Simulation summary

Calculations on monoclinic YO$_2$ (C2/m, No. 12) with GGA-PBEsol yield a mean atomic volume of 12.6 Å3/atom. Experiment gives YO2 (P21/c) a volume of 17.16 Å³/atom (diffraction).
Calculations on monoclinic BeCuGaS$_3$ (Cm, No. 8) with mBEEF yield a mean atomic volume of 17.2 Å3/atom.
With r2SCAN+rVV10, we obtain for orthorhombic Pd$_3$In (Immm, No. 71) a mean atomic volume of 15.8 Å3/atom.
Calculations on AlB2-type MgB2 (P6/mmm) with BEEF-vdW yield a mean atomic volume of 9.6 Å3/atom. When it is measured, the volume is 9.68 Å³/atom (diffraction).
With r²SCAN, we obtain for orthorhombic NiGe a mean atomic volume of 13.3 Å3/atom. Measurements on it find a volume of 13.40 Å³/atom (diffraction).
Calculations on monoclinic W$_2$MoS$_6$ (Cm, No. 8) (+2.4% biaxial strain in the (001) plane) with rVV10 yield a mean atomic volume of 19.3 Å3/atom.
With r²SCAN, we obtain for AgAuSnO2 (C2/c) a mean atomic volume of 16.9 Å3/atom.
With GGA-PBEsol, we obtain for tetragonal TiAuGa$_2$ (P4/mmm, No. 123) a mean atomic volume of 15.6 Å3/atom.
With PET-MAD-S 1.6 (machine-learned potential), we obtain for β-Si$_3$N$_4$ (P6$_3$/m, No. 176) a mean atomic volume of 10.4 Å3/atom. Experimentally, Si3N4 (P63/m) has a volume of 10.39 Å³/atom (150 K, diffraction).
With PET-OMAD-S (machine-learned potential), we obtain for CuGaSTe (I212121) a mean atomic volume of 22.3 Å3/atom.
Calculations on antiperovskite Sr3SnO (Pm-3m) (-1.6% uniaxial strain along [001]) with PBEsol+D3 yield a mean atomic volume of 25.7 Å3/atom.
Calculations on hexagonal Zr$_2$CdC (P6$_3$/mmc, No. 194) with GGA-PBEsol yield a mean atomic volume of 17.8 Å3/atom.